First-principles data

| Crystal | Symmetry | Method | Result | measured |
|---|---|---|---|---|
| hexagonal AgF | P63/mmc, No. 194 | DFT (r2SCAN) | hole mass (in the ab plane) 11 m_e; hole mass (along c) 1.2 m_e | - |
| tetragonal VNi9In2 | P4/mmm, No. 123 | DFT (r2SCAN) | reflectance (450 nm) 62 %; reflectance (550 nm) 68 %; reflectance (633 nm) 67 %; reflectance (650 nm) 68 % | - |
| orthorhombic CrAmO3 | Pnma, No. 62 | hybrid DFT (HSE06) | calculated least direct gap 2.81 eV | - |
| monoclinic Pd2SnO6 | C2/m, No. 12 | r²SCAN+rVV10 | elastic constant (C44) 66.9 GPa; elastic constant (C55) 77.8 GPa; elastic constant (C66) 80.3 GPa; elastic constant (C15) 69.8 GPa; elastic constant (C25) 24.7 GPa; elastic constant (C35) 72.0 GPa | - |
| hexagonal W2SeS3 | P-6m2, No. 187 | r²SCAN+rVV10 | electrons per atom (filled shells, W 5d) 4.9; band centre from the valence band top (filled shells, W 5d) -3.78 eV; electrons per atom (filled shells, Se 4p) 4.2; band centre from the valence band top (filled shells, Se 4p) -3.58 eV; electrons per atom (filled shells, S 3p) 4.3; band centre from the valence band top (filled shells, S 3p) -4.30 eV | - |
| orthorhombic LaFe2SiC | Cmcm, No. 63 | DFT (r2SCAN) | net moment 0.00 μB/atom | - |
| triclinic AsS5F | P1, No. 1 | r²SCAN+rVV10 | electrons per atom (filled shells, F 2p) 5.4; band centre from the valence band top (filled shells, F 2p) -5.93 eV | - |
| hexagonal Zr6MoTe2 | P-62m, No. 189 | DFT (r2SCAN) | mean Bader basin volume (Zr) 18.3 Å³; mean Bader basin volume (Mo) 27.3 Å³; mean Bader basin volume (Te) 30.4 Å³ | - |
| orthorhombic LaPd2 | Cmcm, No. 63 | DFT (r2SCAN) | electrons per atom (filled shells, La 5d) 2.0; band centre from the Fermi level (filled shells, La 5d) -2.65 eV; electrons per atom (filled shells, La 4f) 0.2; band centre from the Fermi level (filled shells, La 4f) -2.50 eV; electrons per atom (filled shells, Pd 4d) 9.3; band centre from the Fermi level (filled shells, Pd 4d) -3.09 eV | - |
| hexagonal TiPtIn | P-62m, No. 189 | DFT (r2SCAN) | mean Bader basin volume (Ti) 11.2 Å³; mean Bader basin volume (Pt) 23.7 Å³; mean Bader basin volume (In) 17.9 Å³ | - |
| orthorhombic LiMnPaS4 | Imma, No. 74 | DFT (r2SCAN) | volume 22.4 Å³/atom | - |
| triclinic Cr2Ti3Nb(PO4)6 | P1, No. 1 | r²SCAN+U | bulk modulus 129 GPa | - |
| trigonal WMo3Se2S6 | P3m1, No. 156 | r²SCAN+rVV10 shifted to the HSE06 gap | refractive index at long wavelengths 3.49; electronic permittivity 12.2; refractive index at 589 nm 4.45; birefringence at long wavelengths 0.778; birefringence at 589 nm 1.737; onset of direct absorption at 1 per μm 1.94 eV | - |
| K3Ac2CdO6 | C2/m | DFT (r2SCAN) | states at Fermi level with spin-orbit coupling 0.31 per eV per atom | - |
| Zn2P2S6 | R-3 | hybrid DFT (HSE06) | calculated band gap 3.23 eV | Zn2P2S6 (C2/m): band gap 3.3 eV (optical absorption) |
| rhombohedral Ca3Pd8Pt | R-3m, No. 166 | DFT (r2SCAN) | energy of formation -0.61 eV/atom | - |